Stillinger-Weber (force field) predicts that ordered Cd0.4Hg0.4Zn0.2Se (I-4m2) has an arithmetic mean of the Voigt and Reuss shear moduli of 24.94 GPa, a Young's modulus (Voigt–Reuss–Hill average) of 65.01 GPa, an elastic tensor component C11 of 94.30 GPa, an elastic tensor component C12 of 31.35 GPa, an elastic tensor component C13 of 41.01 GPa and an elastic tensor component C33 of 80.40 GPa.

DFT-r2SCAN predicts that substitutional bismuth on the antimony site in AlHf4C2Sb (P-6m2) (site fraction 1/4) has a unit-cell edge length a of 3.329 angstrom, a lattice parameter c of 14.12 angstrom, a ⟨d⟩ from the doped site to its 12 NNs of 3.176 angstrom and a ΔV/V (per-atom volumes) of 0.551 %.

optB86b-vdW gives Bi substituting for Sb in Mg2RhNiSb2 (C2/c) (1 in 8) an electronic DOS in a window of about ±0.4 eV centered on the Fermi energy of 0.572 states/eV per atom.

DFT-HSE06 gives layered perovskite TiLaNaO4 a computed largest energy gap near the Fermi level of 4.254 eV and a computed energy of the lowest unoccupied state relative to the highest occupied state of 4.254 eV.

r2SCAN+SOC predicts that ordered Hf0.5Zr0.5PdGe (Cm) has an electronic DOS in a window of about ±0.4 eV centered on the Fermi energy of 0.247 states/eV per atom.

DFT-PBEsol predicts that a film, in (001) orientation, of ordered ScTa0.5Nb0.5Ge (thickness ≈ 15 Å, Zr substituted for the outermost Sc) has a computed E_gap of 0.00 eV.

r2SCAN+D3(BJ) gives substitutional hydrogen on the oxygen site in cinnabar-type mercuric oxide (8.33% H-doped) a unit-cell edge length a of 3.570 angstrom, a lattice parameter c of 8.816 angstrom, a ⟨d⟩ from the doped site to its 2 NNs of 1.788 angstrom and a ΔV/V (per-atom volumes) of -0.474 %.

SevenNet-l3i5+D3(BJ) (machine-learned potential) predicts that N substituting for O (site 1 of 2) in Na3Ca2TaO6 (Fddd) (1 in 12) has a substitutional energy of 5.21 eV.

r2SCAN+D3(BJ) predicts that the Ti4CN3(110) surface (P2/c) (7.6 Å thick) (remark: doubtful: it includes the strain energy of another functional's geometry) has a surface formation energy of 2.79 J/m2.

DFT-PBEsol predicts that substitutional molybdenum on the strontium site (12-fold site) in Ruddlesden–Popper Ti2Sr3O7 (site fraction 1/12) (remark: doubtful: the moment doesn't fit the electron count, so bands are partly filled on this k-mesh) has a total spin magnetic moment of the cell of 3.565 Bohr magnetons and a largest on-site spin moment of 2.188 Bohr magnetons.

PET-OMAD-S (machine-learned potential) gives a (100) slab of Ta2Si (ditantalum silicide) (I4/mcm) (6.1 Å thick) a surface formation energy of 3.29 J/m2.

DFT-r2SCAN gives the melilite-type CuBa2Ge2O7(100) surface (8.5 Å thick) an E_vac − E_CBM of 3.21 eV.

DFT-HSE06 gives a neutral V-on-Pd antisite (14-fold site) in V3Pd4 (P6/mmm) (28-atom cell, Pd-rich) (remark: doubtful: it includes the strain energy of another functional's geometry) a formation energy of 1.14 eV.

WC predicts that Ag4Cu2Ni3 (Cm) has an electronic DOS in a window of about ±0.4 eV centered on the Fermi energy of 0.911 states/eV per atom, a spin polarization near E_F of -23.84 % and a largest on-site spin moment of 0.332 Bohr magnetons.

DFT-HSE06 gives a film, in (001) orientation, of In2ZnSc (~7 Å slab cut parallel to the {0001} planes of the hexagonal parent structure) (remark: doubtful) an electronic DOS in a window of about ±0.2 eV centered on the Fermi energy of 0.491 states/eV per atom.

WC predicts that the (001) surface of SC16 GaAs (Pa-3) (3.5 Å film) has an E_vac − E_CBM of 3.73 eV. In the lab, GaAs (F-43m) shows an electron affinity of 4.07 eV (300 K).

DFT-PBEsol gives the AgCo2Ir(11-20) surface (R-3m) (6.6 Å thick) a net spin moment of 0.89 μ_B/atom.

SG4 predicts that the (0001) surface of Ag3Cu (P63/mmc) (9.1 Å film) has a work function φ of 4.47 eV.

r2SCAN+rVV10 gives neutral selenium on the sulfur site (site 2 of 3) in ordered TaWS1.5Se2.5 (P3m1) (36-atom cell, chemical potentials of the pure elements) a formation energy of 0.44 eV.

r2SCAN-L predicts that substitutional tantalum on the zirconium site (15-fold site) in Zr3MgN (Cmcm) (site fraction 1/18) (remark: doubtful: it includes the strain energy of another functional's geometry) has a substitutional energy of 0.86 eV.

optB88-vdW gives a neutral oxygen vacancy in RaAs2O6 (P-31m) (27-atom cell, chemical potentials of the pure elements) (remark: doubtful: it includes the strain energy of another functional's geometry) a formation energy of 3.61 eV.

DFT-r2SCAN gives FeB (iron monoboride) (Pnma) an electronic DOS in a window of about ±0.2 eV centered on the Fermi energy of 0.599 states/eV per atom, a spin polarization near E_F of -32.97 % and a largest on-site spin moment of 1.905 Bohr magnetons. In experiments on it, the ordered moment is 1.1 μB (for Fe, 4 K, magnetisation).

DFT-r2SCAN predicts that the (010) surface of BaCo2Ga5 (Immm) (6.9 Å film) has an average distance from each atom to its closest neighbor of 2.431 angstrom, a film thickness measured between the outermost atomic centers of 5.723 angstrom and a separation of the closest pair of atoms of 2.239 angstrom.

DFT-PBEsol gives substitutional arsenic on the niobium site in 211 MAX phase AlNb2C (site fraction 1/16) a substitutional energy of 4.28 eV.